1. Hf2InN (P6_3/mmc), (10-11) face: r2SCAN meta-GGA surface energy 1.60 J/m2
2. Mo2BeB (Amm2), (0 1 0) face: r2SCAN meta-GGA work function 4.09 eV
3. Ba3IrN3 (P6_3/m), (10-11) face: r2SCAN meta-GGA surface energy 0.59 J/m2
4. orthorhombic calcium titanate: r2SCAN meta-GGA lattice thermal conductivity along a at 300 K by the Boltzmann equation in r2SCAN 3.46 W/(m K), lattice thermal conductivity along b at 300 K by the Boltzmann equation in r2SCAN 3.10 W/(m K), lattice thermal conductivity along c at 300 K by the Boltzmann equation in r2SCAN 3.09 W/(m K), free path beyond which half of the heat is carried at 300 K by the Boltzmann equation in r2SCAN 1.6 nm, mean lattice thermal conductivity with one isotope of each element at 300 K by the Boltzmann equation in r2SCAN 3.24 W/(m K), share of the heat-carrying phonons' scattering that is by four-phonon collisions at 300 K by the Boltzmann equation in r2SCAN 19.3 %; vs experiment: thermal conductivity = 4 W/(m K) (295 K), thermal conductivity = 4.7 W/(m K) (298 K)
5. Cr8O21 (P1): r2SCAN, with HSE06's ε∞ highest vibration at Γ, with the longitudinal shift 1098 cm⁻¹, static birefringence 0.502
6. Dy2Se2S (Pnma): r2SCAN+rVV10 formation energy -2.24 eV/atom
7. Y4CN (Imma): r2SCAN meta-GGA density 4.83 g/cm³, energy above competing phases 40 meV/atom, cohesive energy 5.64 eV/atom, states at Fermi level 0.58 per eV per atom
8. half-Heusler ScNiBi (F-43m): phonons at Γ and the response to a field (r2SCAN+rVV10) static permittivity, as AMSET was given it 23.1, polar phonon's effective energy 29 meV
9. iron cobaltite (Imma): HSE06 hybrid DFT calculated band gap 2.18 eV
10. Cu3Ga (P6_3/mmc): r2SCAN meta-GGA volume 12.1 Å³/atom
11. D022 TiAl3 (I4/mmm): r2SCAN meta-GGA shear modulus 97 GPa, Young's modulus 228 GPa; vs experiment: shear modulus = 93 GPa (tI8, polycrystal, average of single-crystal constants), Young's modulus = 220 GPa (nanoindentation)
12. Ca3Ge2O7 (Cmc2_1): r2SCAN meta-GGA formation energy -2.61 eV/atom
13. Sc6Ir2O (Fm-3m): Meep, on r2SCAN wire-grid extinction ratio at 248 nm 24.7 dB, wire-grid transmittance at 248 nm 45 %
14. Ag2BeSnS4 (I-42m): r2SCAN meta-GGA net magnetic moment 0.00 μB/atom
15. Ti4CN (Imma): r2SCAN+rVV10, for the best-conducting or the mean polarisation (remark: above a zero of ε1 at 0.36 eV that is too damped to count) energy of the lowest plasmon for the best-conducting or the mean polarisation 17.15 eV
16. aluminium vanadate (Cmcm): r2SCAN meta-GGA volume 10.8 Å³/atom
17. Na4HgIn3 (P-4m2): Ziman's formula (on r2SCAN's electron-phonon coupling, with PBEsol's spin-orbit correction) rise of the phonon-limited resistivity with temperature at 300 K in r2SCAN, with any correction for spin-orbit coupling 0.341 % per K
18. AgCd2AlTe4 (I-42m): HSE06 hybrid DFT calculated least direct gap 1.77 eV, calculated band gap with spin-orbit coupling 1.52 eV, density 5.47 g/cm³, energy above competing phases 0 meV/atom
19. Mg3ZnN (Pm-3m): isotropic Eliashberg theory in r2SCAN superconducting temperature by isotropic Eliashberg theory in r2SCAN, with any correction for spin-orbit coupling 0.4 K
20. Ca4V2O9 (P-3c1): HSE06 hybrid DFT calculated band gap 3.65 eV
21. Li4Ni(AsO4)2 (P2_1/c): r2SCAN+U volume 11.6 Å³/atom
22. Hf2VAl3 (P6_3/mmc): r2SCAN meta-GGA net magnetic moment 0.34 μB/atom
23. ZrMo7 (Im-3m): r2SCAN meta-GGA phonon-limited resistivity at 300 K along the best direction in r2SCAN, with any correction for spin-orbit coupling 6.19 μΩ cm
24. HgAlSbTe (R3m): r2SCAN+rVV10 lattice thermal conductivity in its best direction at 300 K by the Boltzmann equation in r2SCAN 1.98 W/(m K)
25. Ta4NbB6 (Cmmm): r2SCAN meta-GGA density 12.47 g/cm³, energy above competing phases 0 meV/atom, cohesive energy 7.71 eV/atom, states at Fermi level 0.23 per eV per atom
26. CsCOF3 (P21/c), (10-2) surface: r2SCAN+rVV10 surface energy 0.17 J/m2
27. silver tin diselenide (R-3m): r2SCAN+rVV10 bulk modulus 72 GPa
28. Ge3AsP2 (C2/m): r2SCAN+rVV10 density 4.43 g/cm³, energy above competing phases 0 meV/atom, cohesive energy 3.76 eV/atom
29. CaLaCrMoO6 (Pc): r2SCAN meta-GGA bulk modulus 186 GPa
30. SrTiV3O10 (P-1): r2SCAN+U (remark: the magnetic order is undecided) net magnetic moment 0.07 μB/atom
31. PdPt4Sb2 (P4/mmm): r2SCAN+rVV10 shear modulus 49 GPa, Young's modulus 135 GPa
32. zinc hexafluorostannate (R-3): HSE06 hybrid DFT lattice thermal conductivity in its best direction at 300 K by the Boltzmann equation in HSE06 3.77 W/(m K)